Computed values

LaFe₂Si (112̄0) (R3m), film thickness 3.9 Å / HSE12s / net magnetization 1.27 Bohr magnetons per atom
Zr₂TiGa₂ (P4/mbm) / PBEsol / net magnetization 0.21 Bohr magnetons per atom
CsNiI₃ (P6₃/mmc) / r2SCAN (remark: not the ground state) / net magnetization 0.40 Bohr magnetons per atom
Co₂NiAl₃ (112̄0) (P3m1), film thickness 8.1 Å / PBEsol / net magnetization 0.43 Bohr magnetons per atom
ScFeC₂ (100) (P4/nmm), film thickness 5.0 Å / r2SCAN+rVV10 / net magnetization 0.57 Bohr magnetons per atom
IrCo4Pt (P-3m1), (10-10) surface, 9.0 Å film / HSE06 / net magnetization 1.54 Bohr magnetons per atom
MnFe₄ (0001) (R3̄m), film thickness 8.0 Å / HSE06 / net magnetization 3.00 Bohr magnetons per atom
NbFe₂Te₃ (P2₁/m) / rVV10 / net magnetization 0.73 Bohr magnetons per atom
Mg₃Gd₂Ni₂ (110) (Cmmm), film thickness 11.4 Å / HSE06 / net magnetization 2.13 Bohr magnetons per atom
PdNiCu₂ (101̄0) (R3̄m), film thickness 5.2 Å / HSE06 / net magnetization 0.24 Bohr magnetons per atom
CoPd2 (Immm) / PBEsol+SOC / net magnetization 0.88 Bohr magnetons per atom
Gd₂SCl₄ (C2/c) / PBEsol / net magnetization 2.00 Bohr magnetons per atom
MgMnAu₂ (P4/mmm) / PBEsol / net magnetization 1.02 Bohr magnetons per atom
CrB₂ (chromium diboride) (R3̄m), (112̄0) face, film thickness 7.2 Å / PBEsol / net magnetization 0.16 Bohr magnetons per atom
Mn₄Al₃GaGe₄ (I4mm) / r2SCAN / net magnetization 0.79 Bohr magnetons per atom
CuHgO₂ (010) (C2/m), film thickness 4.5 Å / r2SCAN / net magnetization 0.08 Bohr magnetons per atom
SrNi₂ZnF₈ (100) (Cmmm), film thickness 10.2 Å / WC / net magnetization 0.33 Bohr magnetons per atom
GdPt₂Si₂ (P4/nmm) / HSE06 / net magnetization 1.44 Bohr magnetons per atom
Na₃LiNpO₅ (Cm) / PBEsol+SOC / net magnetization 0.08 Bohr magnetons per atom
Sc2MnFeCGe2 (Cm), (010) surface, 9.2 Å film / PBEsol / net magnetization 0.26 Bohr magnetons per atom
Heusler Co2MnGa (Fm-3m) / r2SCAN / net magnetization 1.10 Bohr magnetons per atom; vs expt.: saturation moment per atom = 1.01 μB (L21, spontaneous magnetisation at 4.2 or 5 K)
FeCoPd₂ (100) (I4/mmm), film thickness 3.7 Å / LDA / net magnetization 1.43 Bohr magnetons per atom
Cs₂NaMnH₆ (112̄0) (P3̄m1), film thickness 9.3 Å / HSE06 / net magnetization 0.20 Bohr magnetons per atom
ThCrS3 (Pnma), (100) surface, 7.1 Å film / HSE06 (remark: not the ground state) / net magnetization 0.80 Bohr magnetons per atom
Tm₂Pd₂In (P4/mbm) / r2SCAN+SOC / net magnetization 0.63 Bohr magnetons per atom
CrP (chromium(III) phosphide), (100)-oriented film, about 9 Å thick, with vanadium in place of the outermost chromium / PBEsol / net magnetization 0.24 Bohr magnetons per atom
Fe13Ir3 (P4/mmm) / r2SCAN+rVV10 / net magnetization 2.41 Bohr magnetons per atom
Ni₇PtCu (Fmm2) / PBEsol / net magnetization 0.51 Bohr magnetons per atom
Pu₂Ni₂Sn (P4/mbm) / r2SCAN (remark: not the ground state) / net magnetization 2.04 Bohr magnetons per atom
Mn3Sb, (111) film, about 9 Å thick / rMS-RPBEl / net magnetization 1.89 Bohr magnetons per atom
Rh₂CoSn (I4/mmm) / WC / net magnetization 0.55 Bohr magnetons per atom; vs expt.: saturation moment per atom = 0.61 μB
LiCrSe₂ (112̄0) (R3̄m), film thickness 11.0 Å / PBEsol / net magnetization 0.75 Bohr magnetons per atom